GeSiO4 (P21/c), +1.5% uniaxial strain along [001] by r2SCAN => V/N 8.6 Å³ per atom
argutite (germanium dioxide), +1.2% biaxial strain in the (001) plane by rigid-ion Morse (force field) => V/N 9.6 Å³ per atom; vs measured: unstrained GeO2 (P42/mnm): volume = 9.20 Å³/atom (diffraction)
Ni2PdCo3Fe2 (Pmm2, #25) by EAM (force field) => V/N 11.8 Å³ per atom
ordered SnPtS3.5Se0.5 (Cm, #8), +1.5% uniaxial strain along [100] by SevenNet-l3i5+D3(BJ) (machine-learned potential) => V/N 20.7 Å³ per atom
ZrTi5N6 (C2/m), -3% biaxial strain in the (001) plane by PBE => V/N 9.6 Å³ per atom
Ni9PtFe2 (P4/mmm, #123) by EAM (force field) => V/N 11.2 Å³ per atom
SnSiO4 (Cc), -0.5% uniaxial strain along [100] by SevenNet-0 (machine-learned potential) => V/N 22.0 Å³ per atom
NbW4C5 (I4/mmm, #139) by PBE => V/N 10.7 Å³ per atom
ordered Ga0.5Al0.5P (R3m, #160), +1.5% biaxial strain in the (0001) plane by GFN1-xTB (tight binding) => V/N 22.4 Å³ per atom
Sn3ZnO4 (P4mm, #99) by optB88-vdW => V/N 19.0 Å³ per atom
GaInZn3O6 (R3m, #160) by PBEsol => V/N 12.2 Å³ per atom
RuNiGe2 (P21/m), +1.2% biaxial strain in the (001) plane by PBEsol => V/N 14.0 Å³ per atom
t-tellurium, at 4.5 GPa by PET-OMat-S+D3(BJ) (machine-learned potential) => V/N 29.1 Å³ per atom; vs measured: Te (P3121) at ambient pressure: volume = 33.94 Å³/atom (diffraction)
Ni2PtFe (Pmmm, #47) by EAM (force field) => V/N 11.5 Å³ per atom
GeSi5 (P2/m), at 1 GPa by GFN1-xTB (tight binding) => V/N 22.1 Å³ per atom
HfNb2TiO8 (Pm), -1.2% uniaxial strain along [100] by SevenNet-0 (machine-learned potential) => V/N 12.0 Å³ per atom